{"formula": "ordered Zr0.5Ti0.5O2 (001) surface", "sg": "No. 13", "case": "5.2-Å-thick slab", "xc": "PBE", "E_vac − E_CBM [eV]": 3.24}
{"formula": "SnPb (11-20) surface", "sg": "No. 166", "case": "5.1-Å-thick slab", "xc": "MACE-MPA-0 (machine-learned potential)", "surface energy per unit area [J m-2]": 0.29}
{"formula": "ZnCdSn3Se5", "sg": "No. 8", "xc": "PET-OMat-S (machine-learned potential)", "ΔE_f [eV/atom]": -0.43}
{"formula": "MoWNbC3 (010) surface", "sg": "No. 38", "case": "7.4-Å-thick slab", "xc": "PBE", "mean NN distance [Å]": 2.123, "vertical distance between the film's topmost and bottommost nuclei [Å]": 5.853, "closest atom–atom distance [Å]": 2.003}
{"formula": "VNiSi", "sg": "F-43m", "xc": "PBE", "bulk modulus B_0 [GPa]": 167}
{"formula": "SnSiGe8C2", "sg": "Cm", "xc": "PET-OMat-S (machine-learned potential)", "ΔE_f [eV/atom]": 0.34}
{"formula": "Si7GeC3Sn3", "sg": "No. 8", "xc": "PET-MAD-S 1.6 (machine-learned potential)", "ΔE_f [eV/atom]": 0.51}
{"formula": "Si3C2Ge", "sg": "I-4m2", "xc": "PBE", "a-axis length [Å]": 3.274, "lattice parameter c [Å]": 14.97}
{"formula": "NbScPTe2", "sg": "No. 160", "case": "two-dimensional structure, number of layers: 2", "xc": "PBE+D3(BJ)", "energy of cleavage [J m-2]": 0.63}
{"formula": "NiCoSi4 (101) surface", "sg": "No. 123", "case": "6.2-Å-thick slab", "xc": "PBE", "remark": "doubtful: it includes the strain energy of another functional's geometry", "surface energy per unit area [J m-2]": 1.25}
{"formula": "Li3Na3Cl4I2", "sg": "No. 10", "xc": "PET-MAD-S 1.6+D3(BJ) (machine-learned potential)", "ΔE_f [eV/atom]": -1.94}
{"formula": "niobium diselenide (NbSe2)", "sg": "No. 194", "case": "two-dimensional structure, number of layers: 4", "xc": "PBE+D3(BJ)", "mean NN distance [Å]": 2.593, "out-of-plane distance between the outermost atoms [Å]": 22.36, "mean interlayer d-spacing [Å]": 6.326}
{"formula": "ordered PtGe0.5Si0.5", "sg": "No. 31", "xc": "MACE-MPA-0 (machine-learned potential)", "bulk modulus B_0 [GPa]": 171}
{"formula": "HfZr", "sg": "P-6m2", "case": "(11-20) surface, 4.8 Å film", "xc": "PW91", "workfunction [eV]": 3.28}
{"formula": "Al9Ta2W", "sg": "No. 69", "xc": "r²SCAN", "cell volume per atom [Å3/atom]": 15.4}
{"formula": "hexagonal close-packed titanium (0001) surface", "case": "18.6-Å-thick slab", "xc": "PBE", "mean NN distance [Å]": 2.805, "vertical distance between the film's topmost and bottommost nuclei [Å]": 16.04, "closest atom–atom distance [Å]": 2.746}
{"formula": "TiZrBa2O6", "sg": "No. 123", "xc": "PBEsol", "bulk modulus B_0 [GPa]": 171}
{"formula": "hexagonal-diamond Ge", "sg": "P63/mmc", "case": "(10-10) surface, 3.5 Å film, hydrogen-capped", "xc": "PBE", "IP [eV]": 4.79}
{"formula": "TaZrS4", "sg": "P2/m", "case": "neutral Ta-on-Zr antisite, 24-atom cell", "xc": "LDA", "density of states within about 0.4 eV of the Fermi energy [states/eV per atom]": 0.412}
{"formula": "GeSiO4", "sg": "Cmmm", "case": "(100) surface, 12.3 Å film", "xc": "PBE", "mean NN distance [Å]": 1.782, "vertical distance between the film's topmost and bottommost nuclei [Å]": 11.86, "closest atom–atom distance [Å]": 1.699}
{"formula": "germanium dioxide (GeO2)", "sg": "No. 141", "case": "(001) facet, 4.6-Å-thick slab", "xc": "PBE+D3", "theoretical band gap [eV]": 0.00, "measured": "bulk GeO2 (rutile, P42/mnm): optical gap = 5.35 eV (direct-allowed transition)"}
{"formula": "ordered W0.5Mo0.5Se2", "sg": "No. 59", "case": "two-dimensional structure, number of layers: 2", "xc": "PBE", "IP [eV]": 4.99}
{"formula": "MgGePb2N4", "sg": "No. 82", "case": "neutral Ge monovacancy (VGe), 32-atom host supercell", "xc": "PBE", "density of states within about 0.4 eV of the Fermi energy [states/eV per atom]": 0.220}
{"formula": "Mo2TaSbN2 (110) surface", "sg": "No. 99", "case": "4.4-Å-thick slab", "xc": "PBEsol", "workfunction [eV]": 4.16}
{"formula": "Ru2TaTi (110) surface", "sg": "No. 123", "case": "6.6-Å-thick slab", "xc": "PBEsol", "density of states within about 0.2 eV of the Fermi energy [states/eV per atom]": 0.790}
{"formula": "Al2GaScN4", "sg": "No. 6", "xc": "r²SCAN", "cell volume per atom [Å3/atom]": 11.6}
{"formula": "Sn2CuAu (010) surface", "sg": "No. 44", "case": "16.0-Å-thick slab", "xc": "MACE-MPA-0 (machine-learned potential)", "surface energy per unit area [J m-2]": 0.76}
{"formula": "La3NbO7", "sg": "Cmcm", "case": "neutral Nb vacancy, 44-atom cell, from the pure elements", "xc": "PBE", "ΔE_f [eV]": 16.50}
{"formula": "ZnMgSi2O6", "sg": "No. 146", "case": "vanadium at the Si position (site 1 of 2), substitution level 1/8", "xc": "r²SCAN", "substitution energy [eV]": 1.22}
{"formula": "AlIn5N6", "sg": "No. 156", "case": "neutral In monovacancy (VIn) (site 1 of 5), relative to the pure elements, supercell of 36 atoms", "xc": "PET-OMat-S+D3(BJ) (machine-learned potential)", "ΔE_f [eV]": 6.31}
{"formula": "FeB-type lanthanum monosilicide", "xc": "PET-MAD-S 1.6 (machine-learned potential)", "cell volume per atom [Å3/atom]": 25.5, "measured": "volume = 25.16 Å³/atom (diffraction)"}
{"formula": "wurtzite CdTe", "sg": "P63mc", "case": "neutral Cd vacancy, 36-atom cell", "xc": "r2SCAN+D3(BJ)", "remark": "doubtful", "total magnetization of the cell [μB]": 0.348, "maximum spin magnetic moment on a single atom [μB]": 0.038}